Within BLYP, KAgTiF6 (P312) is found to have a volume per atom of 18.5 Å^3/atom. Ag₃BiSe₄ (I-42m) was studied in PET-OMAD-S (machine-learned potential), where its bulk modulus B0 equals 52 GPa. Within LDA, Ti₆TaAlC₄ (P-6m2) (remark: doubtful: it includes the strain energy of another functional's geometry) is found to have a heat of formation of -0.72 eV per atom. TiNbWAl (Cmm2) was studied in HSE06, where its volume per atom equals 16.4 Å^3/atom. Within HSE06, ZnAl₄Sb₄S (R3m) is found to have a volume per atom of 27.7 Å^3/atom. GeSb2Te4 (R3m) (+1% biaxial strain in the (0001) plane) was studied in rVV10 (remark: without LO-TO splitting), where its maximum zone-center phonon frequency (no LO-TO splitting) equals 167 cm-1. In the lab, GeSb2Te4 (alloy, R-3m) shows a highest zone-centre phonon of 172.5 cm⁻¹ (film, Raman scattering at 633 nm). Within PBEsol, TaNi₃ (Pm-3n) is found to have a DOS within ~0.2 eV of EF of 0.901 states/eV per atom. CaS₂O₆ (R3) was studied in SCAN+rVV10, where its volume per atom equals 16.5 Å^3/atom. Within HSE06, VPt₅ (P4/mmm) is found to have a volume per atom of 14.7 Å^3/atom. Within PBEsol, Cu₄AgIn (C2/m) (lattice fixed to that of Au₄AgIn) (remark: without LO-TO splitting) is found to have a maximum zone-center phonon frequency (no LO-TO splitting) of 126 cm-1. famatinite Cu₃SbS₄ (I-42m) (+2% strain along the [100] axis, no transverse cell relaxation) was studied in HSE06, where its E_strained − E_unstrained equals 2.254 meV per atom and its uniaxial stress σ (positive in tension) equals 1.805 GPa. Within r2SCAN+D3(BJ), LaCuAs (P63/mmc) (on the lattice of LaAgAs) is found to have a DOS within ~0.2 eV of EF of 0.894 states/eV per atom. Within HSE06, HfTiN₂ (I4₁/amd) (lattice fixed to that of HfZrN₂) is found to have a calculated E_gap of 0.00 eV. Within r²SCAN, ZrNb₃C₃ (R3m) (at 1.5 gigapascals) is found to have a volume per atom of 12.9 Å^3/atom. B₂Al₂NP₃ (C2) was studied in SCAN, where its calculated E_gap equals 0.52 eV. MoNiGa (I4mm) was studied in HSE06, where its heat of formation equals -0.13 eV per atom. Te₂AsPI₂ (Pm) was studied in LDA, where its volume per atom equals 29.5 Å^3/atom. Within HSE06, CaSrSb2As2 (Pm) (on the lattice of BaSrSb2As2) is found to have a calculated E_gap of 0.00 eV. NaScPb2O6 (R3) (+1% biaxial strain in the (10-10) plane) was studied in r²SCAN, where its volume per atom equals 13.4 Å^3/atom. Within PET-OMAD-S (machine-learned potential), NaGaGeSe₃S (P1) is found to have a volume per atom of 26.5 Å^3/atom. ScNb₂Al (P4/mmm) was studied in PBEsol (remark: doubtful: the average over energy may be far from the value at the Fermi level itself, and can even change the other way), where its DOS within ~0.2 eV of EF equals 0.742 states/eV per atom. CsRbSn₂O₃ (R-3m) was studied in HSE06, where its calculated E_gap equals 1.83 eV. Al4N3P (P3m1) was studied in r2SCAN-L, where its DOS within ~0.2 eV of EF equals 0.035 states/eV per atom. MgPdF₆ (Fm-3m) was studied in SevenNet-l3i5 (machine-learned potential), where its bulk modulus B0 equals 76 GPa.